| Crystal | Space group | System | Method | Remark | Result | experimental value |
|---|---|---|---|---|---|---|
| iron(II) oxide (FeO) | P42/mmc, tetragonal | - | CHGNet 0.3.0 (machine-learned potential) | not the ground state | V/N 12.7 Å³/atom | FeO (R-3m): volume 10.04 Å³/atom (12 K, diffraction) |
| MnPtCu2 | I4/mmm, tetragonal | under uniaxial strain of +1.5% in the [110] direction | r2SCAN meta-GGA | - | magnetization M 1.09 μB per atom | - |
| CdZn2O3 | P63mc, hexagonal | - | r2SCAN meta-GGA | - | V/N 13.2 Å³/atom | - |
| Mg2YSi2 | P4/mmm, tetragonal | (001)-plane biaxial strain: +1.6%, cell clamped out of plane | DFT (PBEsol) | - | lowest Γ-point phonon frequency excluding acoustic modes (imaginary reported as negative) 135.8 cm^-1 | - |
| AlB2N3 | P3m1, trigonal | pressurized to 10 GPa | PET-OMat-S (machine-learned potential) | - | Tr(κ_L)/3 at 300 K 132.4 W/m·K; κ_L perpendicular to c at 300 K 151.9 W/m·K; lattice contribution to the c-axis thermal conductivity at 300 K 93.56 W/m·K; isotropic average of the lattice thermal conductivity tensor at 300 K in the absence of isotopic disorder 143.2 W/m·K | - |
| SrY2Te4 | P2/m, monoclinic | - | HSE06 hybrid DFT | - | a-axis lattice constant 7.547 Å; cell parameter along the b axis 4.450 Å; lattice parameter c 8.075 Å; ρ 4.981 g/cm3; mean nearest-neighbour distance 3.094 Å; β (conventional cell) 107.5 degrees | - |
| BaZnSi2N4 | I-4, tetragonal | - | GLLB-SC | - | average electron effective mass 0.32 m₀ | - |
| HfZr2ScGa4Sb4 | Imm2 | - | HSE06 hybrid DFT | - | formation energy from the elements -0.50 eV atom⁻¹ | - |
| AgBiO2 | C2/m, monoclinic | - | DFT (PBEsol) | - | average high-frequency dielectric constant 6.461; long-wavelength index of refraction (isotropic average) 2.542 | - |
| Ba6Se3Te2S | C2/m, monoclinic | - | WC | - | directional harmonic mean hole mass ⟨1/m_h*⟩⁻¹ 0.376 m₀ | - |
| AuCu2PSe4 | I-42m, tetragonal | - | HSE06 hybrid DFT | - | calculated E_g (direct) 0.892 eV; directional harmonic mean hole mass ⟨1/m_h*⟩⁻¹ 0.253 m₀ | - |
| B2NP | P3m1, trigonal | - | HSEsol | - | average electron effective mass 0.38 m₀ | - |
| ordered CdS0.125Se0.875 | P3m1, trigonal | - | AM05 | - | calculated E_g (direct) 0.604 eV | - |
| YScW10 | C2/m, monoclinic | - | PET-MAD-S 1.6 (machine-learned potential) | - | V/N 16.9 Å³/atom | - |
| Ga2Al2B2Sb5P | C2, monoclinic | - | r2SCAN meta-GGA | - | ρ 4.984 g/cm3; mean nearest-neighbour distance 2.394 Å; a-axis lattice constant 5.690 Å; cell parameter along the b axis 17.59 Å; lattice parameter c 5.693 Å; β (conventional cell) 90.53 degrees | - |
| Gd3RbNa2S6 | C2/m, monoclinic | - | r2SCAN meta-GGA | - | V/N 25.3 Å³/atom | - |